First-principles data

DFT (r2SCAN) predicts that Si substituting for P (site 2 of 2) in Cd2Sn2P3Sb [C2] (1 in 12) has a lattice constant a of 13.37 Å, a lattice constant b of 6.049 Å, a lattice constant c of 6.122 Å, a mean distance from the doped site to its 4 nearest neighbours of 2.584 Å and a change in volume per atom of 0.287 %. DFT (r2SCAN) gives Cu substituting for Mg in Mg2Pt9Ag [P4/mmm] (1 in 4) a lattice constant a of 3.944 Å, a lattice constant c of 11.72 Å, a mean distance from the doped site to its 12 nearest neighbours of 2.751 Å and a change in volume per atom of -0.850 %. DFT (r2SCAN) gives Ru substituting for Rh in Ca2LaRh [Cmcm] (1 in 6) a lattice constant a of 3.958 Å, a lattice constant b of 13.06 Å, a lattice constant c of 9.890 Å, a mean distance from the doped site to its 2 nearest neighbours of 2.496 Å and a change in volume per atom of -0.018 %. DFT (PBEsol) gives a Eu atom occupying a La lattice site (EuLa) in hexagonal lanthanum(III) oxide (sublattice concentration 1/18) a lattice constant a of 3.899 Å, a lattice constant c of 6.023 Å, a mean distance from the doped site to its 7 nearest neighbours of 2.445 Å and a change in volume per atom of -0.653 %. hybrid DFT (HSE06) predicts that FeGe11N12O6 [P1] has a lattice constant a of 7.544 Å, a lattice constant b of 7.562 Å and a lattice constant c of 7.774 Å. DFT (r2SCAN) gives hexagonal C3S [P63mc] a lattice constant a of 7.193 Å and a lattice constant c of 5.464 Å. DFT (r2SCAN) gives Cl substituting for Zn in ZnN6 [C2] (12.5% Cl) a lattice constant a of 11.20 Å, a lattice constant b of 5.682 Å, a lattice constant c of 7.261 Å and a change in volume per atom of 3.055 %. DFT (r2SCAN) predicts that monoclinic Ba4Ga2O [P21/m] has a lattice constant a of 8.102 Å, a lattice constant b of 7.447 Å and a lattice constant c of 8.863 Å. DFT (r2SCAN) gives Rh3Sn [I4/mmm] a lattice constant a of 3.994 Å, a lattice constant c of 7.604 Å, a density of 11.70 g/cm³, a mean distance to the nearest neighbour of 2.757 Å and a shortest distance between two atoms of 2.757 Å. DFT (r2SCAN) gives monoclinic BaH2O7Br2 [C2/c] a lattice constant a of 12.88 Å, a lattice constant b of 7.941 Å, a lattice constant c of 9.061 Å and a β of the conventional cell of 131.7 °. DFT (PBEsol) gives tetragonal Pu2Ni2Sn [P4/mbm] (remark: not the ground state) a lattice constant a of 7.018 Å, a lattice constant c of 3.814 Å, a density of 12.80 g/cm³, a mean distance to the nearest neighbour of 2.647 Å and a shortest distance between two atoms of 2.466 Å. DFT (r2SCAN) predicts that a Co atom occupying a Pt lattice site (CoPt) in cubic PtAg3 [Pm-3m] (sublattice concentration 1/8) has a lattice constant a of 4.048 Å, a mean distance from the doped site to its 12 nearest neighbours of 2.844 Å and a change in volume per atom of -0.277 %. DFT (r2SCAN) predicts that cubic RuAl12 [Im-3] has a lattice constant a of 7.464 Å. DFT (r2SCAN) gives monoclinic Mg10Ag12CdPb [C2/m] (remark: doubtful: the k-mesh, or the interpolation on it, may be too coarse) a lattice constant a of 8.173 Å, a lattice constant b of 14.07 Å, a lattice constant c of 8.221 Å and a β of the conventional cell of 110.0 °. DFT (PBEsol) gives orthorhombic MoIr2Co [Amm2] a lattice constant a of 4.255 Å, a lattice constant b of 5.407 Å and a lattice constant c of 9.276 Å. DFT (PBEsol) gives a Cd atom occupying an Al lattice site (CdAl) in tetragonal Co2NiAl [P4/mmm] (sublattice concentration 1/8) a lattice constant a of 3.466 Å, a lattice constant c of 3.720 Å, a mean distance from the doped site to its 12 nearest neighbours of 2.574 Å and a change in volume per atom of 1.799 %. Measurements on NiWO4 (P2/c) find a = 4.599, b = 5.661, c = 4.907 Å (powder, on the paper's own axes). hybrid DFT (HSE06) gives monoclinic nickel(II) tungstate [P2/c] (remark: not the ground state) a lattice constant a of 4.614 Å, a lattice constant b of 5.675 Å, a lattice constant c of 4.903 Å, a density of 7.930 g/cm³, a mean distance to the nearest neighbour of 1.868 Å and a β of the conventional cell of 89.99 °. DFT (r2SCAN) predicts that In substituting for Al (11-fold site) in Fe5Al8 [I-43m] (1 in 16) has a lattice constant a of 8.839 Å, a mean distance from the doped site to its 11 nearest neighbours of 2.738 Å and a change in volume per atom of 2.223 %. DFT (PBEsol) predicts that a Ni atom occupying a Pt lattice site (NiPt) (next to 2 Cu and 10 Pt) in tetragonal Pt8Cu [I4/mmm] (12.5% Ni doping) has a lattice constant a of 8.132 Å, a lattice constant c of 3.862 Å, a mean distance from the doped site to its 12 nearest neighbours of 2.683 Å and a change in volume per atom of -3.271 %. DFT (r2SCAN) predicts that Mg3Zn4O7 [C2] has a lattice constant a of 10.14 Å, a lattice constant b of 4.562 Å and a lattice constant c of 7.225 Å. DFT (PBEsol) predicts that a Re atom occupying a Co lattice site (ReCo) in cubic CoPt3 [Pm-3m] (sublattice concentration 1/8) has a lattice constant a of 3.841 Å, a mean distance from the doped site to its 12 nearest neighbours of 2.719 Å and a change in volume per atom of 0.821 %. DFT (r2SCAN) gives a Sr atom occupying a Ca lattice site (SrCa) in tetragonal ordered Ba0.5Ca0.5Au [P4/mmm] (sublattice concentration 1/8) a lattice constant a of 3.835 Å, a lattice constant c of 7.523 Å, a mean distance from the doped site to its 8 nearest neighbours of 3.206 Å and a change in volume per atom of 1.002 %. DFT (r2SCAN) gives a B atom occupying a C lattice site (BC) (site 1 of 2) in monoclinic Si7C [Cm] (16.7% B doping) a lattice constant a of 13.69 Å, a lattice constant b of 3.620 Å, a lattice constant c of 12.64 Å, a mean distance from the doped site to its 4 nearest neighbours of 2.099 Å and a change in volume per atom of 0.495 %. DFT (r2SCAN) predicts that a Cd atom occupying a Sc lattice site (CdSc) (14-fold site) in tetragonal Mg4Sc3Ag [P4/mmm] (sublattice concentration 1/12) has a lattice constant a of 3.492 Å, a lattice constant c of 14.28 Å, a mean distance from the doped site to its 14 nearest neighbours of 3.263 Å and a change in volume per atom of -0.730 %.